formula & space group & case & functional & remark & result & measured \\
\hline
Hg3As2I2 & P-1 & - & rVV10 & doubtful: it relaxed to a cell whose proportions differ from the given one's by over 8% & bulk modulus K 24 GPa & - \\
tetragonal Ba4MgTe5 & I4/mmm & - & DFT-PBEsol & - & electron effective mass 0.38 m_0 & - \\
InGaB2As3Sb & Cm & - & MACE-MPA-0 (machine-learned potential) & - & min. optical phonon freq. at Γ (imag. as negative) 42.61 cm-1 & - \\
monoclinic Cd2Zr3O8 & C2/m & -1.6% uniaxial strain parallel to [001] & HISS+SOC & - & theoretical band gap E_g 5.8 eV & - \\
Sb2Se2Te & R3m & -3% uniaxial strain along [0001] & r2SCAN+D3(BJ) & - & min. optical phonon freq. at Γ (imag. as negative) 47.00 cm-1 & - \\
monoclinic Sc6As2PSe3 & C2/m & +2.4% uniaxial strain parallel to [100] & DFT-r2SCAN & - & cell length a 12.45 Å; length of lattice vector b 5.415 Å; cell length c 7.631 Å; theoretical density 4.679 g cm⁻³; average nearest-neighbor distance 2.694 Å; shortest P–neighbor distance in the first coordination shell 2.672 Å & - \\
monoclinic Au2ZnIn2Se4S & Cm & - & HSE12s+SOC & - & electron effective mass 0.07 m_0 & - \\
monoclinic ordered Ba1.5Sr0.5ZnAsSb & Pm & - & DFT (LDA) & - & theoretical band gap E_g 0.3 eV & - \\
Zr2N & I41/amd & +4.5% biaxial strain in the (001) plane, other dimensions held & DFT-r2SCAN & - & average nearest-neighbor distance 2.228 Å; shortest N–neighbor distance in the first coordination shell 2.228 Å; d_max from N to its first coordination shell 2.370 Å & - \\
2H-silicon carbide & P6_3mc & under +1.2% shear between [11-20] and [1-100] & GFN1-xTB (tight binding) & without LO-TO splitting & highest Γ-point phonon frequency 712 cm-1 & unstrained SiC (3C (zinc blende), F-43m): highest zone-centre phonon 797.5 cm⁻¹ (292 K, FTIR reflectance) \\
rhombohedral ZnSc2O & R3m & in the MgSc2O lattice & DFT-PBEsol & - & N(E) within ~0.2 eV of E_F 0.795 states/eV per atom; mean Fermi speed 2.369 10⁵ m/s & - \\
Mg2AgGaTe4 & I-42m & +1.5% uniaxial strain along [001] & DFT-r2SCAN & - & theoretical minimum direct energy gap 1.745 eV & - \\
trigonal ordered AgGa0.5In0.5O2 & P-3m1 & - & DFT-PBEsol & without LO-TO splitting & highest Γ-point phonon frequency 659 cm-1 & - \\
monoclinic ordered MoSe1.75S0.25 & Cm & - & rVV10 & - & theoretical band gap E_g 0.0 eV & - \\
Cs2AgBiCl6 double perovskite & Fm-3m & - & PBE0 & - & theoretical minimum direct energy gap 4.548 eV & - \\
trigonal InB3P2Sb2 & P3m1 & - & PET-OMat-S (machine-learned potential) & - & c44 54.34 GPa; polycrystalline Poisson's ratio ν (Hill average) 0.225; empirical Vickers hardness estimate 9.035 GPa; polycrystalline longitudinal sound velocity 5.741 km/s; polycrystalline shear wave velocity 3.418 km/s; Debye temperature from elastic constants 427.1 K & - \\
trigonal Sn3Pt2S8Se2 & P3m1 & -0.5% uniaxial strain parallel to [11-20] & optPBE-vdW & - & E_strained − E_unstrained 0.220 meV atom⁻¹; uniaxial tensile stress (negative in compression) -0.584 GPa & - \\
tetragonal Rb2SeCl4IBr & I4mm & - & DFT-r2SCAN & doubtful: the cell and its end members may not have kept one structure & mixing enthalpy with respect to I4/mmm Rb2SeCl4Br2 and I4/mmm Rb2SeCl4I2 4.610 meV atom⁻¹ & - \\
HfMn2Pt9 & P-3m1 & - & DFT-HSE06 & - & net spin moment 0.9 μB/atom & - \\
orthorhombic La3LuS4F4 & Imm2 & - & DFT-PBEsol & - & electron effective mass 0.43 m_0 & - \\
monoclinic ordered Hf0.75Zr0.25Ge & Cm & - & DFT-r2SCAN & - & E_form -0.7 eV per atom & - \\
tetragonal YLu3Co4C4 & I-42m & - & PBEsol+DMFT & - & largest paramagnetic-state d-shell local moment at long times 0.615 Bohr magnetons; largest unscreened (instantaneous) d-shell local moment 1.534 Bohr magnetons; quasiparticle mass enhancement 2.062 & - \\
rhombohedral Al6WO12 & R-3 & - & r2SCAN+D3(BJ) & - & cell volume per atom 9 Å³/atom & - \\
Pt6SnSb & Fm-3m & - & TPSS & - & E_form -0.3 eV per atom & - \\
alpha-ThSi2-type lanthanum disilicide & I4_1/amd & - & PET-MAD-S 1.6 (machine-learned potential) & - & cell volume per atom 22 Å³/atom & - \\
tetragonal Ti2Ni & I4/mmm & ε_biax = +2.4% in the (001) plane & DFT-r2SCAN & - & N(E) within ~0.2 eV of E_F 0.692 states/eV per atom; mean Fermi speed 3.765 10⁵ m/s; E_strained − E_unstrained 10.50 meV atom⁻¹; average in-plane stress (σ_xx + σ_yy)/2 (tensile > 0) 4.957 GPa & - \\
tetragonal TiNbCN & P4/mmm & - & BEEF-vdW & - & E_form -1.1 eV per atom & - \\
chalcopyrite zinc silicon phosphide & - & - & DFT-r2SCAN & - & cell length a 5.373 Å; cell length c 10.46 Å; theoretical density 3.420 g cm⁻³; average nearest-neighbor distance 2.280 Å; shortest Si–neighbor distance in the first coordination shell 2.253 Å; d_max from Si to its first coordination shell 2.253 Å & a = 5.4, c = 10.441 Å (chalcopyrite, 298 K), density 3.39 g/cm³ (X-ray) \\
K2CaMgAs2 & P-4m2 & - & DFT-PBEsol & - & c33 43.18 GPa; c44 10.54 GPa; polycrystalline Poisson's ratio ν (Hill average) 0.258; polycrystalline longitudinal sound velocity 4.128 km/s; polycrystalline shear wave velocity 2.358 km/s; Debye temperature from elastic constants 253.2 K & - \\
trigonal AuGeSb & P3m1 & - & DFT-PBEsol & - & cell volume per atom 21 Å³/atom & - \\
rhombohedral Ti3W3Au2 & R32 & - & DFT-r2SCAN & - & E_form -0.1 eV per atom & - \\
Zr3V3N4 & R32 & - & PET-OMAD-S (machine-learned potential) & - & c44 125.0 GPa; polycrystalline Poisson's ratio ν (Hill average) 0.279; polycrystalline longitudinal sound velocity 7.486 km/s; polycrystalline shear wave velocity 4.144 km/s; Debye temperature from elastic constants 604.9 K & - \\